Computed values

We ran PBEsol on fluorite cadmium(II) fluoride (space group Fm-3m) (-1.5% uniaxial strain along [111]) and found that its volume per atom is 12.9 Å3/atom. Measurements on unstrained CdF2 (Fm-3m) find a volume of 13.03 Å³/atom (diffraction).
We ran r2SCAN on monoclinic BiBr$_2$CdCl$_4$In (space group C2) and found that its volume per atom is 33.3 Å3/atom.
We ran r2SCAN on tetragonal InMg$_4$Zn$_3$ (space group P4/mmm) and found that its volume per atom is 18.8 Å3/atom.
When TiMo7 (space group P4/mmm) is calculated with AM05, the volume per atom is 15.2 Å3/atom.